Q: What does GFN1-xTB (tight binding) give for cubic BP (+1.5% uniaxial strain along [111]) (remark: without LO-TO splitting)?
A: The ω_max(Γ) is 779 cm^-1.
In the lab, unstrained BP (zinc blende, F-43m) shows a highest zone-centre phonon of 794 cm⁻¹ (300 K, Raman scattering).

Q: What does PET-OMat-S (machine-learned potential) give for ZrAlC₂ in P4/mmm, tetragonal (remark: without LO-TO splitting)?
A: The ω_max(Γ) is 659 cm^-1.

Task: estimate the PET-OMat-S (machine-learned potential) result for rock-salt SrS (remark: without LO-TO splitting).
Answer: ω_max(Γ) 172 cm^-1
In the lab, it shows a zone-centre TO phonon of 194 cm⁻¹ (NaCl type).

Task: estimate the PBE+D3(BJ) result for WMoS₃Se in P3m1, trigonal (-1.5% biaxial strain in the (0001) plane) (remark: without LO-TO splitting).
Answer: ω_max(Γ) 448 cm^-1

Task: estimate the DFT-PBEsol result for GeSiO4 in P-421m (+1.5% uniaxial strain along [001], other dimensions held) (remark: without LO-TO splitting).
Answer: ω_max(Γ) 857 cm^-1

Task: estimate the PET-OMat-S (machine-learned potential) result for hexagonal NiSe in P63/mmc (at 3 GPa) (remark: without LO-TO splitting).
Answer: ω_max(Γ) 236 cm^-1

Task: estimate the DFT-PBEsol result for RhCu₃ in Cmmm, orthorhombic (-1.5% biaxial strain in the (001) plane) (remark: without LO-TO splitting).
Answer: ω_max(Γ) 291 cm^-1

Q: What does SevenNet-l3i5 (machine-learned potential) give for Al8P5As3 in Pm (remark: without LO-TO splitting)?
A: The ω_max(Γ) is 410 cm^-1.

Task: estimate the DFT (LDA) result for ordered Sn₀.₂₅Ge₀.₃₇₅Si₀.₃₇₅ in P3m1, trigonal (at 2 GPa) (remark: without LO-TO splitting).
Answer: ω_max(Γ) 433 cm^-1

Task: estimate the MACE-MPA-0 (machine-learned potential) result for Ga₄Al₃As₇ in Cm, monoclinic (Cm order with 48% unlike pairs) (remark: without LO-TO splitting).
Answer: ω_max(Γ) 333 cm^-1

Q: What does DFT-PBEsol give for TiCo in Pm3̄m, cubic (+1.5% biaxial strain in the (001) plane, other dimensions held) (remark: without LO-TO splitting)?
A: The ω_max(Γ) is 222 cm^-1.

Q: What does DFT-PBEsol give for ilmenite-type ZnSnO₃ in R3̄, rhombohedral (+1% biaxial strain in the (0001) plane) (remark: without LO-TO splitting)?
A: The ω_max(Γ) is 594 cm^-1.

Q: What does PBE+D3(BJ) give for MgSn₅O₆ in Cm, monoclinic (at 3 GPa) (remark: without LO-TO splitting)?
A: The ω_max(Γ) is 579 cm^-1.

Task: estimate the PBE+D3(BJ) result for InSb (+2% uniaxial strain along [001], other dimensions held) (remark: without LO-TO splitting).
Answer: ω_max(Γ) 169 cm^-1
In experiments on unstrained InSb (F-43m), the highest zone-centre phonon is 179.5 cm⁻¹ (300 K, THz-TDS and far-FTIR reflectivity).

Task: estimate the DFT-PBE result for BeCdZn6S8 in P-42m (remark: without LO-TO splitting).
Answer: ω_max(Γ) 498 cm^-1

Task: estimate the DFT-PBEsol result for ordered ZnS₀.₅Se₀.₅ in P3m1, trigonal (at 1 GPa) (remark: without LO-TO splitting).
Answer: ω_max(Γ) 308 cm^-1

Task: estimate the MACE-MPA-0+D3(BJ) (machine-learned potential) result for MgCdZn₃S₅ in R3m, rhombohedral (remark: without LO-TO splitting).
Answer: ω_max(Γ) 379 cm^-1

Task: estimate the DFT-PBE result for HfNbN₂ in P6̄m2, hexagonal (remark: without LO-TO splitting).
Answer: ω_max(Γ) 577 cm^-1

Task: estimate the SevenNet-0+D3(BJ) (machine-learned potential) result for stannite Cu₂HgGeS₄ in I4̄2m, tetragonal (+2.25% biaxial strain in the (001) plane) (remark: without LO-TO splitting).
Answer: ω_max(Γ) 345 cm^-1

Task: estimate the DFT-r2SCAN result for HgTiPt2 in Fm-3m (remark: without LO-TO splitting).
Answer: ω_max(Γ) 161 cm^-1

Q: What does PET-MAD-S 1.6 (machine-learned potential) give for Sc₅InN₆ in P2/m, monoclinic (remark: without LO-TO splitting)?
A: The ω_max(Γ) is 655 cm^-1.

Task: estimate the PET-OMat-S (machine-learned potential) result for Fe₃Co₂Pt in P3̄m1, trigonal (remark: without LO-TO splitting).
Answer: ω_max(Γ) 258 cm^-1

Q: What does PET-OMAD-S+D3(BJ) (machine-learned potential) give for InGaPSb in P3m1 (at 3 GPa) (remark: without LO-TO splitting)?
A: The ω_max(Γ) is 360 cm^-1.

Q: What does DFT-r2SCAN give for HfPtSn in F4̄3m, cubic (on the lattice of TiPtSn) (remark: without LO-TO splitting)?
A: The ω_max(Γ) is 197 cm^-1.

Task: estimate the DFT-PBEsol result for ordered Al₀.₂₅Ga₀.₇₅N in P3m1, trigonal (remark: without LO-TO splitting).
Answer: ω_max(Γ) 756 cm^-1

Task: estimate the MACE-MPA-0+D3(BJ) (machine-learned potential) result for YLuSi2O7 in C2 (remark: without LO-TO splitting).
Answer: ω_max(Γ) 1051 cm^-1

Q: What does CHGNet 0.3.0 (machine-learned potential) give for NaO4I in I41/a (+1.2% uniaxial strain along [110]) (remark: without LO-TO splitting)?
A: The ω_max(Γ) is 759 cm^-1.
Measurements on unstrained NaO4I (I41/a) find a highest zone-centre phonon of 847.3 cm⁻¹ (powder, 293 K, Raman).

Q: What does DFT-PBEsol give for Al4AsSb3 in R3m (+2% biaxial strain in the (0001) plane) (remark: without LO-TO splitting)?
A: The ω_max(Γ) is 347 cm^-1.

Task: estimate the DFT-PBE result for ZnSiN₂ in P3m1, trigonal (+0.75% biaxial strain in the (0001) plane) (remark: without LO-TO splitting).
Answer: ω_max(Γ) 977 cm^-1

Task: estimate the MACE-MPA-0 (machine-learned potential) result for B₃AlN₂Sb₂ in P3m1, trigonal (remark: without LO-TO splitting).
Answer: ω_max(Γ) 930 cm^-1

Q: What does PET-MAD-S 1.6 (machine-learned potential) give for InAl₂BAs₄ in P3m1, trigonal (remark: without LO-TO splitting)?
A: The ω_max(Γ) is 611 cm^-1.

Q: What does SevenNet-0+D3(BJ) (machine-learned potential) give for MgSiNSb in P3m1 (-2% uniaxial strain along [0001]) (remark: doubtful: it relaxed to a cell whose proportions differ from the given one's by over 8%; without LO-TO splitting)?
A: The ω_max(Γ) is 843 cm^-1.